Crystal	Symmetry	System	lab value	Method	Mean atomic volume [Å³/atom]
rhombohedral Ba2AuO2F	R-3m, no. 166	-	-	PET-OMAD-S (machine-learned potential)	22
gamma-CuI	F-43m	at 1 GPa	CuI (F-43m) at ambient pressure: volume = 27.74 Å³/atom (diffraction)	PET-OMAD-S (machine-learned potential)	26
monoclinic MoTiSiGe3	C2, no. 5	biaxial ε∥ = -2.25%, (010) plane	-	DFT-PBEsol	14
orthorhombic CdHgSTe	Pmm2, no. 25	biaxial ε∥ = -0.8%, (001) plane	-	WC	30
monoclinic stannic sulfide	P21/c, no. 14	-	-	DFT (LDA)	25
LiCuInAlS4	I-4	-	-	DFT (r2SCAN)	20
tetragonal RbIn2ClBr2	I4/mmm, no. 139	-	-	mBEEF	38
CrMn2Si	Fm-3m	-	-	mBEEF	11